| Crystal | Space group | Case | experimental value | Functional | Remark | Result |
|---|---|---|---|---|---|---|
| trigonal lanthanum lutetium oxide | P3m1 | (11-20)-oriented surface, 7.5 Å film | - | DFT (PBE) | - | ionization energy 4.2 eV |
| ilmenite-type zinc metatitanate | - | (0001)-oriented surface, 9.2 Å film | - | DFT (LDA) | - | conduction band minimum below the vacuum level 3.5 eV |
| β-indium monoselenide | - | nanosheet, 3 layers | - | PBE+D3(BJ) | - | ⟨d_NN⟩ 2.655 Å; height difference Δz between the highest and lowest atoms 22.13 Å; average spacing between neighboring layers 8.376 Å |
| trigonal Ba2SrHfTi2O9 | P3m1 | - | - | WC | doubtful: it includes the strain energy of another functional's geometry | mixing energy relative to Ba3HfTi2O9 and Sr3HfTi2O9 in the P-3m1 structure 3.768 meV/atom |
| monoclinic Si3CGe2 | Cm | neutral Ge interstitial (Ge_i), 36-atom cell | - | DFT (r2SCAN) | - | DOS within ~0.4 eV of E_F 0.070 states/eV per atom |
| cubic ZnN2O6 | Pa-3 | In substitutional on Zn (In_Zn), 1 in 4 | - | MACE-MPA-0+D3(BJ) (machine-learned potential) | - | energy of substitution -0.2 eV |
| hexagonal LaLuRh6B4 | P6/mmm | - | - | SevenNet-0 (machine-learned potential) | - | bulk modulus B_0 199 GPa |
| MgAl2 | - | (0001) film, about 7 Å thick ({111} on the underlying cubic axes) | - | DFT (PBEsol) | doubtful | DOS within ~0.2 eV of E_F 0.604 states/eV per atom |
| monoclinic Mg2CdHgTe4 | Cm | (010)-oriented surface, 4.7 Å film | - | HSE06@PBE | - | computed E_g^dir 2.763 eV |
| θ-aluminum oxide | - | (100)-oriented surface, 11.6 Å film | Al2O3 (phase not stated): mean surface energy = 0.905 J/m² (face) | DFT (r2SCAN) | - | surface energy 0.8 J/m^2 |
| cubic Zr2CuSe4 | Fd-3m | - | - | MACE-MPA-0 (machine-learned potential) | - | formation energy -1.1 eV per atom |
| chalcopyrite magnesium silicon nitride | - | (110)-oriented surface, 8.2 Å film | bulk MgSiN2 (Pna21): band gap = 5.6 eV (X-ray emission and absorption) | PW91 | - | computed E_g 2.5 eV |
| SC16 GaAs | Pa-3 | (001) surface, 3.5 Å film | GaAs (cubic, F-43m): electron affinity = 4.07 eV | DFT (LDA) | - | conduction band minimum below the vacuum level 3.9 eV |
| fcc elemental silver | - | (001)-oriented surface, 8.3 Å film | - | DFT (PBE) | - | ⟨d_NN⟩ 2.904 Å; film thickness (nucleus to nucleus) 6.143 Å; shortest interatomic distance 2.904 Å |
| tetragonal tantalum disilicide | I4/mmm | (001)-oriented surface, 8.2 Å film | - | DFT (PBEsol) | - | DOS at the Fermi level 0.401 states/eV per atom |
| tetragonal HfZr2N3 | I4/mmm | (001)-oriented surface, 13.7 Å film | - | DFT (r2SCAN) | - | work function 2.0 eV |
| Ba3Zn3As2TeO14 | P321 | - | - | DFT (PBE) | - | formation energy -1.9 eV per atom |
| monoclinic LaYC2I2 | Cm | nanosheet, 1 layer | - | optB88-vdW | - | DOS within ~0.2 eV of E_F 0.270 states/eV per atom |
| NaCl-type indium(III) arsenide | - | - | InAs (zinc blende, F-43m): band gap = 0.42 eV | DFT (PBE) | - | computed E_g 0.0 eV |
| monoclinic MgCdZn6O8 | Cm | - | - | MACE-MPA-0 (machine-learned potential) | - | average volume per atom 13 Å3/atom |
| orthorhombic ordered W0.5Mo0.5Se2 | Pmma | nanosheet, 2 layers | - | DFT (LDA) | - | conduction band minimum below the vacuum level 4.2 eV |
| orthorhombic CoNiRu | Imm2 | (010)-oriented surface, 8.8 Å film | - | DFT (LDA) | - | work function 5.1 eV |
| rock-salt HfN | Fm-3m | - | a = 4.52 Å (fcc), density = 14 g/cm³ | DFT (PBEsol) | - | a 4.497 Å; density 14.06 g/cm^3; ⟨d_NN⟩ 2.248 Å; mean separation ⟨d⟩ between hafnium and its 6 closest neighbors 2.248 Å |
| KLaTiO4 | P4/nmm | (100) surface, 3.8 Å film | - | hybrid DFT (HSE06) | - | ionization energy 6.2 eV |
| SnSi2Ge3 | P3m1 | neutral Si-on-Ge antisite (next to 4 Si), 24-atom cell | - | DFT (r2SCAN) | - | average outward breathing displacement of the defect's nearest neighbours -0.033 Å; largest displacement of a host atom 0.038 Å |
| BiSi2NbO8 | I-4m2 | N substituting for O (2-fold site), 1 in 24 | - | DFT (PBEsol) | - | computed max. energy gap near E_F 0.933 eV; computed energy gap between occupied and unoccupied states 0.000 eV |
| rock salt barium telluride | - | (110)-oriented surface, 9.8 Å film | BaTe (cubic, Fm-3m): electron affinity = 1.43 eV (298 K) | DFT (PBE) | - | conduction band minimum below the vacuum level 1.6 eV |
| orthorhombic Cd3ZnSe2Te2 | Cmm2 | - | - | HSE06@PBE | - | computed E_g 1.3 eV |
| orthorhombic Cs2Pb2Cl3IBr2 | Pmm2 | - | - | DFT (r2SCAN) | - | formation energy -1.6 eV per atom |
| monoclinic ordered Mg0.5Cd0.5O | Pm | - | - | DFT (r2SCAN) | - | formation energy -2.0 eV per atom |
| MgZnGe2O6 | R3 | neutral Zn interstitial, 40-atom cell, from the pure elements | - | DFT (LDA) | doubtful: it includes the strain energy of another functional's geometry | ΔE_f 3.6 eV |
| defect chalcopyrite ZnGa2Te4 | I-4 | - | - | DFT (PBEsol) | - | average volume per atom 30 Å3/atom |